Simulation summary

crystal; symmetry; system; functional; remark; result; experiment
SrPbZrTiO6; P4mm; -3% [001] uniaxial strain; PBEsol; -; "strain energy per atom 5.425 meV/atom; uniaxial stress (tension positive) -4.658 GPa"; -
HAlO2; Cmc21; +1.6% biaxial strain in the (010) plane, other dimensions held; mBJ; doubtful; hole effective mass (harmonic mean over directions) 1.415 m₀; -
silver tantalate; R-3c; -; r²SCAN+rVV10; -; mean atomic volume 12.1 Å3/atom; AgTaO3 (R3c): volume = 12.10 Å³/atom (diffraction)
HfTi3O8; Immm; +0.75% uniaxial strain along [010]; GFN1-xTB (tight binding); -; mean atomic volume 9.8 Å3/atom; -
Ca2ZnN2; I4/mmm; +2.4% biaxial strain in the (001) plane; PBEsol; doubtful; "⟨ε_∞⟩ 6.372; directionally averaged long-wavelength refractive index 2.524"; -
germanium(II) sulfide; P6_3mc; -; PET-MAD-S 1.6 (machine-learned potential); -; mean atomic volume 24.7 Å3/atom; GeS (Pnma): volume = 20.48 Å³/atom (diffraction)
Ge2N2O; Cmc2_1; -1% equibiaxial strain in (010); revPBE+D3(BJ); -; CBM effective mass 0.34 m₀; -
ordered Mg0.5Cd0.5Se; P4mm; -; r²SCAN+rVV10; -; density of states within about 0.2 eV of the Fermi energy 0.099 states/eV per atom; -
InGaN2; P4/mmm; at 5 GPa; PBEsol; -; mean atomic volume 10.9 Å3/atom; -
Zr3Te2S; R32; +1.6% biaxial strain in the (0001) plane, other dimensions held; PBE; without LO-TO splitting; ω_max(Γ) 237 1/cm; -
RbAu4Cd6; P-6m2; -; PET-OMat-S (machine-learned potential); -; "elastic modulus C44 14.34 GPa; Poisson's ratio (Voigt–Reuss–Hill average) 0.381; longitudinal acoustic velocity (polycrystalline average) 2.648 km/s; speed of sound (shear waves, polycrystal) 1.162 km/s; θ_D from elastic constants 135.6 K"; -
W3MoSe6Te2; Pmm2; +5.4% shear strain between [010] and [001]; PET-OMat-S+D3(BJ) (machine-learned potential); -; "strain energy per atom 2.580 meV/atom; shearing stress 0.571 GPa"; -
Rb2GeS3; C2/m; under biaxial strain of +4.5% in the (001) plane, other dimensions fixed; HSE06@PBE; -; theoretical band-gap energy 3.38 eV; -
FeNiB2; Amm2; -1.2% equibiaxial strain in (001); MACE-MPA-0 (machine-learned potential); -; "strain energy per atom 2.790 meV/atom; average in-plane normal stress (+ tensile, − compressive) -4.851 GPa"; -
ordered InAs0.5P0.5; P-4m2; +2.4% equibiaxial strain in (001); PBEsol; -; theoretical band-gap energy 0.00 eV; -
Ga3LuO6; Cm; -; PBE+D3; -; K_0 141 GPa; -
Cd3Pb5O8; Imm2; -; PBE; doubtful: it includes the strain energy of another functional's geometry; enthalpy of formation -0.94 eV atom⁻¹; -
cadmium thiochromite thiospinel; -; +0.5% equibiaxial strain in (001); PET-OMat-S (machine-learned potential); -; mean atomic volume 19.7 Å3/atom; unstrained CdCr2S4 (Fd-3m): volume = 19.05 Å³/atom (diffraction)
ordered Mg0.5Cd0.25Zn0.25Se; P3m1; -; PET-OMAD-S+D3(BJ) (machine-learned potential); -; "elastic modulus C44 11.49 GPa; Poisson's ratio (Voigt–Reuss–Hill average) 0.380; longitudinal acoustic velocity (polycrystalline average) 4.048 km/s; speed of sound (shear waves, polycrystal) 1.778 km/s; θ_D from elastic constants 204.9 K"; -
ScTaGe4; F222; uniaxial strain ∥ [100]: +1.6%, transverse dimensions constant; PET-OMat-S (machine-learned potential); -; "strain energy per atom 2.861 meV/atom; uniaxial stress (tension positive) 3.227 GPa"; -
sodium bismuth disulfide; R-3m; under biaxial strain of +1.6% in the (0001) plane, other dimensions fixed; r²SCAN+D3(BJ); doubtful; hole effective mass (harmonic mean over directions) 0.815 m₀; -
MnCoAgGe; F-43m; -; LDA; -; magnetic moment 0.95 μ_B/atom; -
GePbCSn; Pmm2; -; PBEsol; doubtful: it relaxed to a cell whose proportions differ from the given one's by over 8%; theoretical band-gap energy 0.00 eV; -
MgPtTiO4; Imma; -2% uniaxial strain along [001]; PBEsol; -; "a-axis lattice constant 5.737 Å; cell parameter along the b axis 5.954 Å; cell length c 9.652 Å; volumetric mass density 6.675 g/cm³; average nearest-neighbour interatomic distance 1.991 Å; shortest Mg–neighbor distance in the first coordination shell 1.992 Å"; -